Simulation summary

- germanium dioxide in Pa-3: MACE-MPA-0 (machine-learned potential) Γ-point frequency of the computational cell's topmost phonon branch 641.4 cm^-1
- Ag2KRbSe2 in P4mm: vdW-DF-C09 (remark: doubtful) directionally averaged hole effective mass (harmonic mean) 0.330 m_e
- HgZr5 in P4/mmm: MACE-MPA-0 (machine-learned potential) bulk elastic modulus 92 GPa
- CuBiO2 in C2/m: MACE-MPA-0 (machine-learned potential) VRH shear modulus G 16.55 GPa, Hill Young's modulus EH 44.72 GPa, νH 0.351, longitudinal wave velocity of the polycrystalline aggregate 3.162 km/s, aggregate shear-wave velocity VS 1.514 km/s, θD from the mean sound velocity 195.2 K
- BiSn2Sr in P4/mmm: DFT (PBEsol) volume 29 Å^3/atom
- Ta5V3 in P4/mmm: hybrid DFT (HSE06) lowest optical phonon frequency at Γ (imaginary shown as negative) 14.67 cm^-1
- LiZnP in F-43m: DFT (PBEsol) calculated lowest direct bandgap 1.642 eV
- Pd5InP in P4/mmm, on the lattice of Ni5InP: DFT (PBEsol) density of states N(E) averaged over approximately EF ± 0.2 eV 0.102 states/eV per atom
- zinc metavanadate in Amm2, P = 4 GPa: HSEsol calculated lowest direct bandgap 3.205 eV; vs experiment: ZnV2O6 (C2/m) at ambient pressure: smallest direct gap 2.6 eV (powder, diffuse reflectance)
- As3AuO8 in C2/m: HSE12s average electron effective mass 0.49 m_e
- Cu6SbSn in Fm-3m: DFT (PBEsol) density of states N(E) averaged over approximately EF ± 0.2 eV 0.267 states/eV per atom
- Ag3NbSe2Te2 in Cmm2: DFT (r2SCAN) calculated lowest direct bandgap 1.695 eV
- Cl3PSr3 in Pm-3m: DFT-LDA average electron effective mass 0.43 m_e
- IrNiSi2 in Pmn2_1: DFT (PBEsol) volume 13 Å^3/atom
- BrCsF2Sn in Cm, uniaxially strained by +1.5% along [010]: DFT-LDA calculated energy gap 2.9 eV
- Cl8Pb3Sn in Cm: SevenNet-l3i5 (machine-learned potential) aggregate shear-wave velocity VS 1.230 km/s, θD from the mean sound velocity 130.8 K